compound, space group, case, experiment, method, remark, result
Cd2SSe, P-4m2, "phosphorus substitutional on sulfur (PS), on 1 of 8 sublattice sites", -, GGA-PBEsol, -, computed maximum gap around the Fermi energy 0.561 eV; computed gap between the highest occupied and lowest unoccupied levels 0.000 eV
Lu2AlGaB8, Amm2, "neutral lutetium monovacancy (VLu), 24-site supercell, all Δμ = 0 relative to the elemental phases", -, SevenNet-0 (machine-learned potential), -, energy of formation 3.6 eV
SiGe, Pmma, "neutral silicon antisite on the germanium site (SiGe), 32-atom supercell, Si-rich conditions", -, MACE-MPA-0 (machine-learned potential), -, energy of formation 0.0 eV
B2 KBr, -, "tellurium substitutional on bromine (TeBr), on 1 of 16 sublattice sites", -, MACE-MPA-0+D3(BJ) (machine-learned potential), -, substitution energy 3.5 eV
In3GaTe2Se2 (1 0 0) surface, C2, slab thickness = 8.1 Å, -, LDA, "doubtful: the cells may differ in a second way, such as a distortion that only some of them made, so their differences needn't come from the stated change", VBM depth below vacuum 5.2 eV
Co2NiAl (1 0 0) surface, I4/mmm, slab thickness = 3.5 Å, -, GGA-PBEsol, -, mean nearest-neighbour distance 2.353 Å; slab thickness between the outermost nuclei 2.180 Å; shortest nearest-neighbor distance 2.304 Å
6R-TaS2, R3m, "sheet, 1 layer", TaS2 (P63/mmc): work function 5.6 eV, r²SCAN+D3(BJ)-ATM+SOC, -, E_vac − E_F 6.0 eV
Na3LiF4, Pm-3m, -, -, r²SCAN+D4, -, mean atomic volume 11 A^3/atom
Hf2Ti3MoN6, Cm, -, -, r²SCAN, -, heat of formation -1.6 eV/atom
Ta2AsP, Imm2, "neutral native tantalum interstitial (Ta_i), periodic cell with 36 atoms", -, GGA-PBE, -, maximum host-atom displacement 0.447 Å
Fe3PtPdNi, Amm2, -, -, GGA-PBE, -, computed E_gap 0.0 eV
Ga3As2PO12, C2, -, -, PBE0@PBE, -, computed E_gap 6.1 eV
TaGe2, -, "film with its surfaces parallel to the (0001) planes, roughly 9 angstroms thick", -, GGA-PBEsol, -, E_vac − E_F 4.4 eV
wurtzite MgO, P63mc, "(11-20) surface, 8.3 Å film", -, r²SCAN, -, mean nearest-neighbour distance 1.929 Å; slab thickness between the outermost nuclei 6.516 Å; shortest nearest-neighbor distance 1.896 Å
WMoSi4, P4/mmm, -, -, GGA-PBE, -, mean atomic volume 14 A^3/atom
RuCoNiGe6 (11-20) surface, P3m1, slab thickness = 8.1 Å, -, r²SCAN, -, mean density of states in a window of roughly ±0.2 eV centred on E_F 0.575 states/eV per atom
B2 CsBr (1 1 0) surface, -, slab thickness = 9.0 Å, -, r²SCAN+D3(BJ), -, electron affinity χ 0.8 eV
MgZnTe2, P3m1, -0.8% biaxial strain in the (0001) plane, -, GGA-PBEsol, -, a 4.365 Å; length of lattice vector c 7.342 Å
Cd5Se2Te3, I-4m2, -, -, GGA-PBEsol, -, mean atomic volume 32 A^3/atom
Fe2Pt3PdNi2, Cmmm, -, -, revPBE, -, mean density of states in a window of roughly ±0.4 eV centred on E_F 0.878 states/eV per atom; spin polarization near the Fermi level -52.19 %; largest on-site spin moment 3.296 Bohr magnetons
schafarzikite-type ZnSb2O4, -, -, "a = 8.491, c = 5.92 Å (Pb3O4 type)", GGA-PBE, -, a 8.692 Å; length of lattice vector c 6.078 Å
ZrTiO4 (1 0 0) surface, Pmma, slab thickness = 9.7 Å, -, GGA-PBEsol, -, E_surf 0.9 J/m2
CuAl4 (0 1 0) surface, Immm, slab thickness = 7.7 Å, -, GGA-PBEsol, -, mean nearest-neighbour distance 2.652 Å; slab thickness between the outermost nuclei 6.138 Å; shortest nearest-neighbor distance 2.523 Å
TiNbO4 (1 0 0) surface, Cmmm, slab thickness = 6.7 Å, -, GGA-PBE, -, E_surf 0.5 J/m2